Computed values

When monoclinic In$_2$BNP$_2$ (#8) (-2.25% axial strain in the [001] direction) is calculated with r2SCAN meta-GGA, the distance from indium to the furthest atom in its first coordination sphere is 2.211 angstrom and the avg. transverse strain ε$_T$ is 0.794 %.

We ran MS2 on hexagonal Re$_3$Ru$_5$ (#187) (remark: doubtful: it includes the strain energy of another functional's geometry) and found that its E$_{form}$ is -0.06 eV per atom.

We ran DFT (PBEsol) on rhombohedral Sr$_2$AgP (#166) and found that its arithmetic mean of the Voigt and Reuss shear moduli is 16.24 GPa, its modulus of elasticity (Hill average) is 41.07 GPa, its single-crystal elastic constant C11 is 58.59 GPa, its single-crystal elastic constant C12 is 18.11 GPa and its single-crystal elastic constant C13 is 20.98 GPa.

We ran r2SCAN+SOC on tetragonal Hf$_3$In$_2$Al (#123) and found that its volume is 20.4 A^3/atom.

We ran DFT (PBEsol) on tetragonal Pt (#139) and found that its basal-plane ρ$_e$-ph at 300 K is 4.603 μΩ cm, its phonon-limited resistivity along the c axis at 300 K is 3.777 μΩ cm, its EPC constant λ is 0.382 and its conduction-electron mean free path at 300 K is 10.24 nm. Experiment gives Pt (Fm-3m) a resistivity of 10.6 μΩ cm (bulk) and an electron–phonon coupling constant of 0.6 (empirical, from tunnelling, Tc and specific heat).

When triclinic ScBi$_2$SbS$_6$ (#1) (-1.2% axial strain in the [001] direction) is calculated with DFT (PBEsol), the strain energy E$_s$ is 0.516 meV per atom and the σ (uniaxial, tension positive) is -0.534 GPa.

We ran OFR2 on rhombohedral InGa$_3$AsBi$_3$ (#160) (remark: doubtful: it includes the strain energy of another functional's geometry) and found that its E$_{form}$ is -0.03 eV per atom.

We ran r2SCAN+rVV10 on orthorhombic Mg$_3$RhGa$_2$ (#71) and found that its E$_{form}$ is -0.34 eV per atom.

We ran r2SCAN+rVV10 on wurtzite BeO (P63mc) and found that its volume is 6.9 A^3/atom. In the lab, BeO (P63mc) shows a volume of 6.90 Å³/atom (diffraction).

When cubic LuAgZn$_2$ (#225) is calculated with r2SCAN+SOC, the E$_{form}$ is -0.26 eV per atom.

When Ag2ZnCl4 (I-42m) is calculated with DFT-LDA, the orientationally averaged electronic relative permittivity ε$_r$,∞ is 3.470, the mean long-wavelength refractive index is 1.863 and the optical birefringence (extraordinary minus ordinary) is -0.018.

When orthorhombic ordered NaMg$_{0.5}$Zn$_{0.5}$Sb$_{0.75}$As$_{0.25}$ (#42) is calculated with r2SCAN meta-GGA (remark: doubtful), the conduction-band effective mass is 0.11 m0.